Q: What does PBE give for indium phosphide?
A: The volume is 26.4 Å³ per atom.
In experiments on InP (F-43m), the volume is 25.27 Å³/atom (diffraction).

Q: What does PBEsol give for B3N2As (I-4m2)?
A: The volume is 8.1 Å³ per atom.